Simulation summary

Within GGA-PBEsol, In4Ga2P3Sb3 [P3m1] is found to have a crystallographic density Dx of 5.222 g/cm^3, a mean nearest-neighbour (NN) spacing of 2.571 Å, an a of 4.278 Å, a c lattice constant of 21.20 Å and a mean bond length between the P site and its 4 nearest neighbours of 2.540 Å. Within PW91, LuPdGe [P63mc] is found to have an average DOS within approximately ±0.2 eV of the Fermi level of 0.696 states/eV per atom. Within HSE06, PbGe2Se3 [P-3m1] is found to have a calculated energy band gap of 0.42 eV. HfSi3C4 [P3m1] was studied in HSEsol, where its calculated minimum direct energy gap equals 1.591 eV. Within r²SCAN, CdZn2SeTe2 [Cm] (under biaxial strain of +2.4% in the (010) plane, other dimensions fixed) is found to have a reciprocal of the direction-averaged inverse hole effective mass of 0.229 m₀, an E_strain of 11.59 meV/atom and an avg. in-plane stress (+ = tension) of 2.577 GPa. Within PET-MAD-S 1.6 (machine-learned potential), ordered Ge0.2Si0.8C [R3m] is found to have a ΔEf of -0.19 eV/atom. Within GGA-PBEsol, Sc2ZnSi [P4/mmm] is found to have a crystallographic density Dx of 4.335 g/cm^3, a mean nearest-neighbour (NN) spacing of 2.832 Å, an a of 3.336 Å, a c lattice constant of 6.313 Å and a mean bond length between the Si site and its 14 nearest neighbours of 3.019 Å. double perovskite Sr2CuTeO6 (under biaxial strain of +0.8% in the (001) plane) was studied in r²SCAN, where its maximum spin magnetic moment on a single atom equals 0.681 μ_B, its E_strain equals 0.997 meV/atom and its avg. in-plane stress (+ = tension) equals 1.686 GPa. When unstrained Sr2CuTeO6 (tetragonal double perovskite, I4/m) is measured, the ordered moment is 0.69 μB (powder, for Cu, 1.5 K, neutron diffraction). BaZnF4 [Cmc21] (uniaxial strain ε = -0.5% along [100]) was studied in CHGNet 0.3.0 (machine-learned potential), where its cell volume per atom equals 15.8 Å^3/atom. In the lab, unstrained BaZnF4 (Cmc21) shows a volume of 14.93 Å³/atom (290 K, diffraction). ordered W0.5Mo0.5S0.5Se1.5 [P3m1] (under biaxial strain of +3% in the (0001) plane) was studied in GFN1-xTB (tight binding), where its calculated energy band gap equals 0.30 eV. YScAl2O6 [P-3m1] was studied in HSE06, where its calculated energy band gap equals 5.66 eV. Within LDA, B2NP [P3m1] (+1% uniaxial strain along [1-100], other dimensions held) (remark: without LO-TO splitting) is found to have a highest Γ-point phonon frequency of 1008 cm^-1.